With r²SCAN, we obtain for a (010) slab of tantalum pentoxide (Ta$_{2}$O$_{5}$) in Pmmn, No. 59 (13.0-Å-thick slab) a mean distance to the nearest neighbour of 1.922 Å, a distance between the film's outermost nuclei of 11.02 Å and a shortest distance between two atoms of 1.881 Å. Calculations on an ultrathin sheet of BiSbSe$_{2}$Te in R-3m, No. 166 (3-layer-thick film) with HSE yield a calculated smallest direct gap of 0.776 eV. Measurements on bulk BiSbSe2Te (tetradymite solid solution, R-3m) find a band gap of 0.3 eV (77 K, scanning tunneling spectroscopy). With PBEsol+D3(BJ), we obtain for a (11-20) slab of ordered GaP$_{0.5}$As$_{0.5}$ in P3m1, No. 156 (3.9-Å-thick slab) (remark: doubtful: it includes the strain energy of another functional's geometry) a surface energy of 0.88 J/m². With GGA-PBEsol, we obtain for NaLi$_{3}$PbO$_{4}$ in P-1, No. 2 a shear modulus (Hill average) of 37.85 GPa, a Young's modulus (Hill average) of 96.60 GPa, a highest zone-centre vibration of the computed cell of 598.5 cm⁻¹, a Poisson's ratio (Hill average) of 0.276, a longitudinal speed of sound in a polycrystal of 4.832 km/s and a transverse speed of sound in a polycrystal of 2.688 km/s.